Computed values

When a neutral Mn vacancy in MnPtSb (F-43m) (Mn-rich) is calculated with DFT (r2SCAN), the formation energy E_f is 1.65 eV.

When Pb7CuTi8O24 (P4mm, #99) is calculated with DFT (r2SCAN), the average volume per atom is 13.3 Å^3/atom.

We ran r2SCAN+U+rVV10 on rhombohedral CrCl3 (R-3) and found that its bulk modulus K is 24 GPa.

When orthorhombic zinc germanium dinitride is calculated with r2SCAN+rVV10 (remark: no self-trapped carrier was found), the self-trapping energy E_ST of a hole is 0.00 eV.

When ScPt2Si (Cmcm, #63) is calculated with DFT (r2SCAN), the heat of formation is -1.21 eV per atom.

We ran r2SCAN+rVV10 on RhCu2Zn5 (I4/mmm, #139) and found that its elongation of the equilibrium crystal habit is 1.02, its flatness of the minimum-surface-energy crystal shape is 1, its weighted surface energy γ̄ (Wulff shape) is 1.60 J/m2, its 5 nm particle formation energy is -0.080 eV per atom and its Wulff shape sphericity Ψ is 0.93.

Experimentally, ZnS0.2Se0.8 (P63mc) has a band gap of 2.84 eV (nanostructure, UV-vis absorption edge). We ran hybrid DFT (HSE06) on Zn5Se4S (R3m) and found that its calculated energy gap is 2.50 eV.

We ran DFT (PBEsol) on Ti3V2Si3 (P63/mcm, #193) and found that its bulk modulus K is 172 GPa.

We ran hybrid DFT (HSE06) on NaHoTe2 (R-3m) (remark: 4f levels left out) and found that its calculated E_g (direct) is 3.02 eV and its calculated fundamental gap including spin–orbit effects is 1.48 eV.

When SrRuO3 (Pnma) is measured, the Curie temperature is 160 K (perovskite, approximate). When SrRuO3 (Pnma) (transition: Curie) is calculated with r2SCAN fit to orders, Monte Carlo, the Curie temperature from energy mapping is 582 K.

We ran hybrid DFT (HSE06) on Mg7FeV8O16 (P-1, #2) and found that its heat of formation is -2.57 eV per atom.

When the SrMg4Ag (0 0 1) surface (Pmma, #51) is calculated with DFT (r2SCAN), the WF is 2.73 eV.